Simulation summary

crystal & symmetry & functional & maximum Pourbaix decomposition energy per Ni atom at pH 14 from −0.2 to 0.2 V [eV] \\
\hline
Tl$_{2}$Ni$_{3}$S$_{2}$ & R$\bar{3}$m & derived from a Pourbaix diagram (r2SCAN, with tabulated energies of ions and oxides) & 0.23 \\
shandite (Pb$_{2}$Ni$_{3}$S$_{2}$) & - & derived from a Pourbaix diagram (r2SCAN, with tabulated energies of ions and oxides) & 0.23 \\